Calculated properties

Formula & Space group & System & Method & Remark & Result & expt. \\
\hline
MgAg2TiSe4 & I-4 & - & PBEsol+SOC & - & calculated lowest direct bandgap 1.390 eV & - \\
NiGeF4 & C2/c, monoclinic & under 3 GPa pressure & PBEsol & doubtful & average electron effective mass 2.75 m_e & - \\
europium hydride chloride & P4/nmm, tetragonal & +0.5% [110] uniaxial strain & r2SCAN & - & net spin moment 2.3 μB/atom & - \\
SnGeSSe3 & P2_1/m, monoclinic & +1.5% isotropic strain within the (100) plane & B1WC & - & calculated lowest direct bandgap 1.212 eV & - \\
Cd3HgTe4 & Amm2, orthorhombic & - & PET-OMat-S (machine-learned potential) & - & atomic volume 37 Å³/atom & - \\
SnC8Si3 & P3m1 & - & HSE06 & doubtful: it includes the strain energy of another functional's geometry & ΔEf 0.6 eV atom⁻¹ & - \\
C3H5AuClN & P2_1/m, monoclinic & under 8 GPa pressure & HSE06+D3 & - & first-shell C bond distance (max.) 1.150 angstrom; ΔV/V -27.88 % & - \\
perovskite YGaO3 & Pnma & - & HSE06 & - & calculated lowest direct bandgap 5.764 eV & - \\
Au4Ag2Bi3 & C2/m, monoclinic & - & PBEsol & - & bulk modulus K 94 GPa & - \\
Ir4Ni2Pd3 & Immm, orthorhombic & - & MS0 & - & near-Fermi-level density of states (DOS, window half-width ≈ 0.2 eV) 1.483 states/eV per atom & - \\
Lu6Al2O & Fm-3m & on the lattice of Lu6In2O & r2SCAN & - & mean nearest-neighbour distance 2.565 angstrom; average distance from the Al site to its 12 nearest neighbors 3.327 angstrom & - \\
IrCr2SbO8 & Cmmm, orthorhombic & +1.5% [001] uniaxial strain & r2SCAN & doubtful & net spin moment 0.3 μB/atom & - \\
Ta2NbW5 & Fmm2, orthorhombic & - & PBEsol+DMFT & - & largest lasting magnetic moment of any d shell in the paramagnetic regime 0.069 Bohr magnetons; largest equal-time local magnetic moment of any d shell 1.700 Bohr magnetons; quasiparticle mass renormalization 1.007 & - \\
Ag3CuRu2 & Amm2, orthorhombic & +0.75% isotropic strain within the (001) plane & r2SCAN & - & lattice constant a 4.705 angstrom; b 2.740 angstrom; unit-cell parameter c 14.55 angstrom; ρ 10.43 g/cc; mean nearest-neighbour distance 2.710 angstrom; minimum distance from Ru to its nearest neighbors 2.663 angstrom & - \\
molybdenum trioxide-II & - & +1.5% [100] uniaxial strain & rev-vdW-DF2 & - & strain-induced change in total energy 1.060 meV per atom; applied uniaxial stress (σ > 0 for tension) 1.904 GPa & - \\
Ta3CrW2C3 & P3m1, trigonal & at the lattice parameters of Ta3NbW2C3 & BEEF-vdW & - & near-Fermi-level density of states (DOS, window half-width ≈ 0.2 eV) 0.446 states/eV per atom & - \\
Sc3YN2 & P6_3/mmc, hexagonal & - & PET-OMat-S (machine-learned potential) & without LO-TO splitting & highest Γ-point phonon frequency 506 cm⁻¹ & - \\
C14H20CuF12N2O2 & P2/c, monoclinic & - & HSE06+D3 & - & calculated Eg 3.8 eV & - \\
RbCrSe2 & R-3m & on the lattice of CsCrSe2 & PBEsol+DMFT & - & largest lasting magnetic moment of any d shell in the paramagnetic regime 3.262 Bohr magnetons; largest equal-time local magnetic moment of any d shell 3.454 Bohr magnetons & - \\
Y2FeC2 & C2/m, monoclinic & moments aligned ferromagnetically & TM & doubtful: it includes the strain energy of another functional's geometry & ΔEf -0.3 eV atom⁻¹ & - \\
carbon dioxide & P4_2/mnm, tetragonal & under 1 GPa pressure & PBEsol+D3 & - & calculated Eg 6.6 eV & - \\
MoIr3 & P6_3/mmc, hexagonal & -0.5% isotropic strain within the (0001) plane & PBEsol & - & atomic volume 14 Å³/atom & unstrained MoIr3 (P63/mmc): volume 14.29 Å³/atom (diffraction) \\
TiRuSi & Pnma & -2% uniaxial strain along [010] & r²SCAN+D3(BJ) & - & atomic volume 14 Å³/atom & unstrained TiRuSi (Ima2): volume 14.16 Å³/atom (diffraction) \\
SnSi8C & R3m & at 3 GPa & LDA & - & atomic volume 18 Å³/atom & - \\
LiLa2AgO2S2 & P-4m2, tetragonal & - & HLE17 & doubtful & average electron effective mass 5.61 m_e & - \\
RaSrSTe & Cm, monoclinic & - & PBEsol & - & ΔEf -1.8 eV atom⁻¹ & - \\
Cd2TaN3 & C2/m, monoclinic & +2.4% [100] uniaxial strain & HSE06 & - & calculated lowest direct bandgap 2.233 eV; strain-induced change in total energy 4.694 meV per atom; applied uniaxial stress (σ > 0 for tension) 4.894 GPa & - \\
AgZnGa2 & Cmcm, orthorhombic & - & PBEsol & without LO-TO splitting & highest Γ-point phonon frequency 214 cm⁻¹ & - \\
Ti3P & I-4, tetragonal & - & r2SCAN & - & atomic volume 15 Å³/atom & - \\
CrBiSe2 & R-3m, rhombohedral & at the lattice parameters of CrBiS2 & r2SCAN & - & mean nearest-neighbour distance 2.511 angstrom; average distance from the Se site to its 3 nearest neighbors 2.433 angstrom & - \\
Pt4NiAg & P4/mmm, tetragonal & ferromagnetic (001) planes stacked antiferromagnetically & BEEF-vdW & doubtful: it includes the strain energy of another functional's geometry & total energy relative to the FM-initialised calculation -8.86 meV per Ni atom & - \\
Sc9In3N2 & P-3m1, trigonal & - & PET-MAD-S 1.6 (machine-learned potential) & - & c44 47.68 GPa; ν (Hill average) 0.227; speed of sound (longitudinal, polycrystalline) 5.676 km/s; transverse acoustic velocity vT in polycrystalline form 3.373 km/s; Debye temperature ΘD from the average sound velocity 414.9 K & - \\